- marcasite-type NiSe2 [Pnnm, no. 58]: r²SCAN volume 18 Å³/atom [experiment: NiSe2 (Pa-3): volume = 17.65 Å³/atom (diffraction)]
- BaV2F6 [P-31m, no. 162]: r²SCAN (remark: not the ground state) volume 16 Å³/atom
- Nb6Co2BiSb [Pm]: r²SCAN volume 18 Å³/atom
- Mo2Rh2Pt5 [C2/m, no. 12]: r²SCAN volume 15 Å³/atom
- ordered CdS0.6Te0.4 [R3m, no. 160]: PBEsol volume 28 Å³/atom
- CsRbOsO4 [I-4, no. 82]: PBEsol0 volume 26 Å³/atom
- HgB2SnO6 [R-3, no. 148]: PBEsol volume 11 Å³/atom
- ZrCu2Zn [Fm-3m]: PET-MAD-S 1.6 (machine-learned potential) volume 15 Å³/atom [experiment: volume = 14.75 Å³/atom (diffraction)]
- Sr4Te3 [C2/m, no. 12]: PET-OMAD-S (machine-learned potential) volume 40 Å³/atom
- Ag4CuIn [P3m1, no. 156]: r²SCAN volume 17 Å³/atom
- IrAlO4 [I41md, no. 109]: HISS volume 10 Å³/atom
- VMo [Pmmn, no. 59]: PET-OMat-S (machine-learned potential) volume 15 Å³/atom
- AuCoS2 [P2/c, no. 13]: r2SCAN+rVV10 volume 16 Å³/atom
- Rh6NiAl5 [Cmmm, no. 65]: PBEsol volume 13 Å³/atom
- Sc3In2Te6 [C2/m, no. 12]: PBEsol volume 30 Å³/atom
- ordered ZnTe0.25S0.75 [P-43m, no. 215]: optB88-vdW volume 23 Å³/atom
- Ir3SeSTe4 [Cm, no. 8]: PBEsol volume 22 Å³/atom
- Al2TeSSe [Cc]: LDA volume 27 Å³/atom
- TiPtAl5 [P4/mmm, no. 123]: HSEsol volume 16 Å³/atom
- Cd3Zn2S3Te2 [I-4m2, no. 119]: HSE06 volume 27 Å³/atom
- Zn2Ge2P3Sb [C2, no. 5]: LDA volume 21 Å³/atom
- SbInSeTe2 [R3m, no. 160]: PET-OMAD-S+D3(BJ) (machine-learned potential) volume 27 Å³/atom
- Co3Ag2PdSb6 [R-3, no. 148]: r2SCAN+rVV10 volume 19 Å³/atom
- Yb2Ni4As3P [Amm2, no. 38]: HISS volume 15 Å³/atom
- Li2BaSrSb2 [P-3m1, no. 164]: r2SCAN+D3(BJ)-ATM volume 29 Å³/atom
- Pd6Pt2Zn3Cd [I4mm, no. 107]: r²SCAN volume 15 Å³/atom
- InCuBi [F-43m, no. 216]: PBEsol volume 23 Å³/atom
- Ga2Sn2Bi [P4/mbm, no. 127]: PET-OMat-S (machine-learned potential) volume 26 Å³/atom
- Hf2ZrSe4Te2 [Cm]: rev-vdW-DF2 volume 27 Å³/atom
- V18CuNi2P3 [P3, no. 143]: r²SCAN volume 12 Å³/atom
- MgAg2GeS4 [I-4, no. 82]: r²SCAN volume 22 Å³/atom
- MoWSi3C5 [Cm, no. 8]: MACE-MPA-0 (machine-learned potential) volume 12 Å³/atom